{"formula": "Ag2LiSbS4", "sg": "I-4", "case": "-0.5% uniaxial strain along [110]", "xc": "HSE06", "calculated direct gap Eg,dir [eV]": 1.984, "strain energy per atom [meV per atom]": 0.089, "applied uniaxial stress (σ > 0 for tension) [GPa]": -0.233}
{"formula": "AlZr2C", "sg": "R-3m", "xc": "HSE06", "remark": "without LO-TO splitting", "ω_max(Γ) [1/cm]": 587}
{"formula": "Ba2CsO6I", "sg": "R3", "xc": "PBEsol", "K0 [GPa]": 44}
{"formula": "CrRb2F5", "sg": "P4/mmm", "case": "+1.5% biaxial strain in the (001) plane", "xc": "LDA", "calculated Eg [eV]": 1.39}
{"formula": "B1 CaO", "case": "+1.6% uniaxial strain along [110]", "xc": "rev-vdW-DF2", "V/N [Å3/atom]": 14.1, "experimental value": "unstrained CaO (Fm-3m): volume = 13.97 Å³/atom (293 K, diffraction)"}
{"formula": "LaSeO", "sg": "I4/mmm", "case": "on the lattice of LaSO", "xc": "PBEsol0", "calculated direct gap Eg,dir [eV]": 3.005}
{"formula": "AlCo7", "sg": "Fm-3m", "xc": "PBEsol", "V/N [Å3/atom]": 10.6}
{"formula": "BiScBa2O6", "sg": "R-3", "case": "+2% biaxial strain in the (0001) plane", "xc": "PBEsol", "remark": "without LO-TO splitting", "ω_max(Γ) [1/cm]": 662}
{"formula": "Co2NiRu5", "sg": "I4/mmm", "xc": "PET-OMat-S (machine-learned potential)", "V/N [Å3/atom]": 12.7}
{"formula": "ZnMg3O4", "sg": "I-42m", "xc": "SOGGA", "V/N [Å3/atom]": 11.8}
{"formula": "Ga2Al2SbAs3", "sg": "Pmm2", "case": "+1.5% biaxial strain in the (001) plane", "xc": "rSCAN", "calculated direct gap Eg,dir [eV]": 0.913}
{"formula": "BaSrPdAl", "sg": "R3m", "xc": "HSE06", "calculated Eg [eV]": 0.00}
{"formula": "half-Heusler BiCoHf", "xc": "r2SCAN", "unit cell dimension a [angstrom]": 6.143, "density ρ [g/cm³]": 12.79, "average nearest-neighbor distance [angstrom]": 2.660}
{"formula": "rhombohedral Al4C3", "case": "+2% uniaxial strain along [11-20]", "xc": "r2SCAN", "V/N [Å3/atom]": 11.6, "experimental value": "unstrained Al4C3 (R-3m): volume = 11.42 Å³/atom (diffraction)"}
{"formula": "Ti2HfTe6", "sg": "P-31m", "case": "-1% biaxial strain in the (0001) plane", "xc": "rev-vdW-DF2", "DOS within ~0.2 eV of EF [states/eV per atom]": 0.483}
{"formula": "V2Al3", "sg": "C2/m", "xc": "r2SCAN", "V/N [Å3/atom]": 14.3}
{"formula": "TiCu4Se4", "sg": "I-42m", "xc": "HISS+SOC", "calculated Eg [eV]": 2.28, "experimental value": "TiCu4Se4 (cubic, sulvanite-related 2x2x2 superstructure, F-43c): band gap = 1.15 eV (film, spectroscopic ellipsometry)"}
{"formula": "WF5", "sg": "C2/c", "case": "+2.4% biaxial strain in the (001) plane, other dimensions held", "xc": "r2SCAN", "DOS within ~0.4 eV of EF [states/eV per atom]": 0.543}
{"formula": "Li2K2SSe", "sg": "P4mm", "xc": "PET-OMat-S (machine-learned potential)", "K0 [GPa]": 25}
{"formula": "Al3InSb4", "sg": "I-42m", "case": "+2% biaxial strain in the (100) plane", "xc": "r2SCAN", "V/N [Å3/atom]": 31.4}
{"formula": "WYB4", "sg": "P6/mmm", "xc": "r2SCAN", "V/N [Å3/atom]": 10.0}
{"formula": "YHS2", "sg": "Pmn21", "xc": "r2SCAN+rVV10", "heat of formation [eV per atom]": -1.61}
{"formula": "AgInTe2", "sg": "I-42m", "xc": "PET-MAD-S 1.6+D3(BJ) (machine-learned potential)", "V/N [Å3/atom]": 32.6, "experimental value": "AgInTe2 (I-42d): volume = 33.02 Å³/atom (diffraction)"}
{"formula": "Ag4Pd4Ge", "sg": "I4/mmm", "xc": "MACE-MPA-0 (machine-learned potential)", "elastic stiffness coefficient c44 [GPa]": 39.33, "Hill-averaged Poisson ratio": 0.368, "polycrystalline longitudinal elastic wave velocity vl [km s⁻¹]": 3.777, "polycrystalline transverse sound velocity [km s⁻¹]": 1.723, "θD^el [K]": 227.4}